{"formula": "ZnGaSnBi3", "sg": "Imm2, no. 44", "case": "+2.25% shear, axes [001] and [100]", "xc": "r²SCAN", "average nearest-neighbour interatomic distance [Å]": 2.766, "shortest Zn–neighbor distance in the first coordination shell [Å]": 2.708, "first-shell Zn bond distance (max.) [Å]": 2.729}
{"formula": "C9H6FNO3Te", "sg": "P-1, no. 2", "xc": "r2SCAN+D3(BJ)-ATM", "atomic volume [A^3/atom]": 11}
{"formula": "Pu3Sn", "sg": "P4mm, no. 99", "case": "+1% biaxial strain parallel to (100)", "xc": "GGA-PBEsol", "magnetic moment [Bohr magnetons per atom]": 0.0}
{"formula": "CuIrCoSn", "sg": "F-43m", "xc": "GGA-PBEsol", "atomic volume [A^3/atom]": 14}
{"formula": "HgZn3S2Te2", "sg": "R3m, no. 160", "xc": "GGA-PBEsol", "heat of formation [eV atom⁻¹]": -0.4}
{"formula": "Fe2AsI", "sg": "R3m, no. 160", "xc": "MACE-MPA-0 (machine-learned potential)", "heat of formation [eV atom⁻¹]": 0.1}
{"formula": "C6H8Cl2N2Ni", "sg": "P2/c, no. 13", "xc": "r2SCAN+rVV10", "a-axis lattice constant [Å]": 6.787, "cell parameter along the b axis [Å]": 10.19, "cell length c [Å]": 6.635, "crystallographic density D_x [g/cm^3]": 1.941, "average nearest-neighbour interatomic distance [Å]": 1.256, "conventional unit-cell parameter β [deg]": 117.5}
{"formula": "KHF2", "sg": "R-3m, no. 166", "xc": "HSE", "heat of formation [eV atom⁻¹]": -2.4, "expt.": "KHF2 (I4/mcm): formation enthalpy = -927.8 kJ/mol, or -2.404 eV/atom (298.15 K, evaluated thermochemical table)"}
{"formula": "ScLaAl2O6", "sg": "P-3m1, no. 164", "xc": "DFT-LDA", "calculated bandgap [eV]": 3.5}
{"formula": "Pr2Zr2O5S2", "sg": "I4/mmm, no. 139", "case": "+1.5% biaxial strain parallel to (001)", "xc": "HSE", "magnetic moment [Bohr magnetons per atom]": 0.4}
{"formula": "C10H10I4N2Pt", "sg": "C2/m, no. 12", "xc": "GW (G₀W₀@HSE06)", "calculated bandgap [eV]": 2.4}
{"formula": "SrCa2Sn4", "sg": "Immm", "xc": "GGA-PBEsol", "remark": "without LO-TO splitting", "top zone-centre optical mode [cm^-1]": 188}
{"formula": "tetragonal CaTiO3 perovskite", "xc": "GGA-PBEsol", "atomic volume [A^3/atom]": 11, "expt.": "volume = 11.76 Å³/atom (298 K, diffraction)"}
{"formula": "Ruddlesden–Popper K2SrTa2O7", "case": "-2% axial strain in the [110] direction", "xc": "DD-RSH-CAM", "calculated bandgap [eV]": 5.2, "expt.": "unstrained K2SrTa2O7 (I4/mmm): band gap = 3.8 eV (powder, diffuse reflectance)"}
{"formula": "Ga2TaBiO8", "sg": "Cmmm, no. 65", "case": "under 6 GPa", "xc": "mBEEF", "calculated direct gap E_g,dir [eV]": 0.787}
{"formula": "ilmenite-type CoTiO3", "xc": "r²SCAN", "remark": "not the ground state", "maximum site-projected spin moment [Bohr magnetons]": 2.623, "expt.": "ordered moment = 3.08 μB (for Co, at 1.5 K, by neutron diffraction, on a powder)"}
{"formula": "SrPbHf2O6", "sg": "Imm2, no. 44", "xc": "r²SCAN", "heat of formation [eV atom⁻¹]": -3.3}
{"formula": "YRu3B2", "sg": "P6/mmm, no. 191", "xc": "GGA-PBEsol", "atomic volume [A^3/atom]": 13, "expt.": "volume = 13.13 Å³/atom (diffraction)"}
{"formula": "Nb2Rh2GaBi", "sg": "I-42d, no. 122", "xc": "GGA-PBEsol", "heat of formation [eV atom⁻¹]": -0.3}
{"formula": "Ga7AlTe2Se6", "sg": "P3m1", "case": "-1% uniaxial strain along [1-100]", "xc": "AK13", "effective mass of electrons [m_e]": 0.60}
{"formula": "ordered GaTe0.5S0.5", "sg": "P-3m1, no. 164", "case": "ordering with P-3m1 symmetry, 0% of pairs unlike", "xc": "rev-vdW-DF2", "calculated bandgap [eV]": 0.5}
{"formula": "CaCdTi4O8", "sg": "Amm2, no. 38", "xc": "HSE", "atomic volume [A^3/atom]": 11}
{"formula": "SrTiV2O8", "sg": "P-3m1, no. 164", "case": "relaxed from P-3", "xc": "DFT-LDA", "calculated bandgap [eV]": 2.3}
{"formula": "Ni2GeS4", "sg": "Fd-3m, no. 227", "xc": "r²SCAN", "remark": "doubtful", "Hill shear modulus [GPa]": 17.68, "E_VRH [GPa]": 50.01, "VRH Poisson's ratio": 0.414}